At the HSE03 level, La2IrTe (No. 166) shows a single-crystal elastic constant C13 of 48.37 GPa, a single-crystal elastic constant C33 of 106.4 GPa, a single-crystal elastic constant C44 of 33.69 GPa, a VRH Poisson's ratio of 0.302, a polycrystalline P-wave velocity of 3.610 km/s and an isotropic aggregate VS of 1.924 km/s.
According to DFT-PBEsol, CuPtSn8 (No. 21) has a heat of formation of -0.2 eV atom⁻¹.
At the optB86b-vdW+U level, LaMnSbO6 (No. 149) shows a net magnetization of 0.3 μB/atom.
At the BLYP level, BaTa2Se6 (No. 162) (remark: without LO-TO splitting) shows a top zone-centre optical mode of 216 cm-1.
At the DFT (LDA) level, B8 AlAs shows a cell volume per atom of 18 Å3/atom. Experiment gives AlAs (F-43m) a volume of 22.67 Å³/atom (diffraction).
According to PBEsol+DMFT, ScRu2Si2 (I4/mmm) has a largest long-lived d-shell local moment in the paramagnetic state of 0.040 μB, a largest instantaneous d-shell moment m_inst of 1.408 μB and a quasiparticle mass renormalization of 1.065.
At the r²SCAN+D4 level, InGaS2 (No. 160) shows an electron band mass of 0.20 m0.
According to HISS, TiGeO4 (No. 119) (-3.6% biaxial strain in the (110) plane) has a calculated Eg^dir of 5.103 eV, a strain energy per atom of 27.82 meV atom⁻¹ and an average in-plane stress (tensile positive) of -11.79 GPa.
At the DFT (r2SCAN) level, CaNiPN (No. 129) shows a ρph(300 K) in the ab plane of 21.76 micro-ohm cm, a ρph(300 K) along c of 113.3 micro-ohm cm, an electron-phonon coupling constant λ of 0.335 and an electron mean free path at 300 K of 5.928 nm.
At the DFT-PBEsol level, TaAl (P63/mmc) shows a D(E) averaged from about 0.2 eV below to about 0.2 eV above EF of 0.480 states/eV per atom, an average vF of 5.932 10⁵ m/s, an intraband plasma frequency ωp (isotropic average) of 5.435 eV, an unscreened plasma energy in the basal plane of 6.172 eV, a c-axis Drude plasma frequency of 3.526 eV and a direction-averaged resistivity scaling figure of merit (ρ0λ) of 10.91 10⁻¹⁶ Ω m².
According to DFT (r2SCAN), WMoSi2C4 (No. 156) (remark: without LO-TO splitting) has a top zone-centre optical mode of 821 cm-1.
At the DFT (r2SCAN) level, CaTa2O6 (No. 12) (remark: without LO-TO splitting) shows a top zone-centre optical mode of 863 cm-1.
At the PET-OMAD-S (machine-learned potential) level, SiGe7 (No. 115) (-2% uniaxial strain along [110]) shows a lowest zone-center optical phonon frequency (negative if imaginary) of 66.34 cm-1.
According to hybrid DFT (HSE06), HfIn2Sn (No. 119) has a lowest zone-center optical phonon frequency (negative if imaginary) of 70.14 cm-1.
At the PET-MAD-S 1.6 (machine-learned potential) level, HfZrCN (No. 187) shows a heat of formation of -1.4 eV atom⁻¹.
According to DFT-PBEsol, CsMgSbBr6 (No. 149) has an ε(0) of 9.
At the rVV10 level, ZrMoS2Te2 (No. 187) (remark: without LO-TO splitting) shows a top zone-centre optical mode of 345 cm-1.
According to r²SCAN+D3(BJ), BaCaAg4S4 (C2/m) has a calculated Eg of 1.1 eV.
At the DFT (r2SCAN) level, IrPtNi2Si2 (No. 99) shows a heat of formation of -0.6 eV atom⁻¹.
According to LDA+SOC, InAlPAs (No. 156) (+4.5% shear strain between [1-100] and [0001]) has a calculated Eg of 0.6 eV.
According to RPA@r²SCAN, NaLaRuH6 (F-43m) has a heat of formation of -0.5 eV atom⁻¹.
According to DFT-PBEsol, LiSe (P-1) has a unit-cell edge length a of 4.338 angstrom, a unit-cell parameter b of 4.480 angstrom, a cell parameter along the c axis of 5.261 angstrom, a ρ_calc of 3.487 g/cm^3 and an average distance from each atom to its closest neighbor of 2.517 angstrom.
At the r²SCAN+D3(BJ) level, InGaO3 (No. 36) (+1.5% uniaxial strain along [100], other dimensions held) (remark: without LO-TO splitting) shows a top zone-centre optical mode of 715 cm-1.
At the vdW-DF-cx level, Ba4AgZn (No. 123) shows a D(E) averaged from about 0.2 eV below to about 0.2 eV above EF of 1.117 states/eV per atom.
At the optB88-vdW level, Rb4HClBr2 (No. 10) (remark: without LO-TO splitting) shows a top zone-centre optical mode of 482 cm-1.
According to DFT (r2SCAN), beta-ZrSi (Cmcm) (+1% biaxial strain in the (010) plane) has a cell volume per atom of 18 Å3/atom. Experiment gives unstrained ZrSi (Cmcm) a volume of 17.49 Å³/atom (diffraction).
At the SevenNet-0+D3(BJ) (machine-learned potential) level, LiAg4F5 (No. 87) shows a heat of formation of -1.3 eV atom⁻¹.
At the PET-OMat-S (machine-learned potential) level, NbRuIrCo (No. 47) (at 6 GPa) (remark: without LO-TO splitting) shows a top zone-centre optical mode of 218 cm-1.
At the DFT (LDA) level, Ga2S2Se (No. 9) (-3% biaxial strain in the (001) plane) shows a cell volume per atom of 21 Å3/atom.
At the AM05+SOC level, CoPdAgIn (No. 47) (+4.5% shear strain between [001] and [010]) shows a D(E) averaged from about 0.2 eV below to about 0.2 eV above EF of 1.091 states/eV per atom, a maximum local spin moment of 1.384 μB and a maximum on-site orbital magnetic moment (absolute value) of 0.144 μB.
According to hybrid DFT (HSE06), ZrGeSb (No. 129) has a cell volume per atom of 21 Å3/atom.
According to r²SCAN+rVV10, HfTiMoAu (P4mm) has a heat of formation of -0.4 eV atom⁻¹.